crystal, symmetry, case, theory, remark, result, observed
tetragonal TaCo2Al, P4/mmm, -, DFT-PBE, -, mass density 10.48 g/cm^3; average nearest-neighbor distance 2.528 Å; a-axis length 2.807 Å; lattice constant c 6.549 Å; mean bond length between the Ta site and its 12 nearest neighbours 2.717 Å, -
tetragonal NaAuRe2O8, I-4, at 1.5 gigapascals, DFT-r2SCAN, -, hole eff. mass (directional harmonic avg.) 4.529 m_e, -
monoclinic ZrTiPd2Si4, Pm, +2% biaxial strain parallel to (100), DFT-PBEsol, -, "near-Fermi-level density of states (DOS, window half-width ≈ 0.2 eV) 0.304 states/eV per atom; energy relative to the unstrained structure 5.658 meV per atom; average in-plane stress (σ_xx + σ_yy)/2 (tensile > 0) 3.001 GPa", -
orthorhombic YScAlN3, Imm2, -, MACE-MPA-0 (machine-learned potential), without LO-TO splitting, highest Γ-point phonon frequency 587 cm^-1, -
cubic zirconia, -, -, MACE-MPA-0 (machine-learned potential), -, lowest zone-centre optic mode frequency (negative when imaginary) 180.4 cm^-1, -
orthorhombic Sc2InAl2N5, Immm, "uniaxially strained by +3% along [100], zero transverse strain", DFT-r2SCAN, -, "hole eff. mass (directional harmonic avg.) 0.585 m_e; energy relative to the unstrained structure 12.96 meV per atom; σ (uniaxial, tension positive) 13.09 GPa", -
hcp iridium, -, -, GFN1-xTB (tight binding), -, Hill-averaged shear modulus G_H 68.38 GPa; Hill-averaged Young's modulus 185.1 GPa; total energy with respect to the face-centered cubic phase 64.97 meV per atom; Poisson's ratio ν_H in the Hill approximation 0.353; polycrystalline P-wave velocity 3.815 km/s; polycrystalline transverse sound velocity 1.816 km/s, "Ir (Fm-3m): shear modulus 209.7 GPa, longitudinal speed of sound 5.32 km/s (polycrystal); Ir (fcc, Fm-3m): Young's modulus 528 GPa (293 K), Poisson's ratio 0.26 (293 K), transverse speed of sound 3050 m/s"
orthorhombic dicobalt germanide, Pnma, "+2% biaxial strain parallel to (010), zero out-of-plane strain", DFT-PBEsol, -, magnetization M 0.38 Bohr magnetons per atom, -